beryllium molybdenum oxide (BeMoO4) in I-4, tetragonal by r2SCAN+U => formation energy -2.27 eV/atom
BiTeI in F-43m, cubic by r2SCAN+rVV10 => formation energy -0.39 eV/atom; vs measured: BiTeI (P3m1): formation enthalpy = -82.58 kJ/mol (298 K, EMF data of Aliev and Babanly 2008)
dysprosium nickel aluminum germanide (Dy3NiAl3Ge2) in P-62m, hexagonal by DFT (r2SCAN) => formation energy -0.82 eV/atom
CaMgN in C2/m by DFT (r2SCAN) => formation energy -0.78 eV/atom
CsRb3Hf4Ge3O16 in P1 by r2SCANh => formation energy -2.75 eV/atom
GeSi in Pnma, orthorhombic by r2SCAN+rVV10 => formation energy 0.02 eV/atom
intermetallic NaBi3 in P4/mmm, tetragonal by r2SCAN+rVV10 => formation energy -0.13 eV/atom
intermetallic CuBe2Al4 in Cmcm, orthorhombic by DFT (r2SCAN) => formation energy 0.07 eV/atom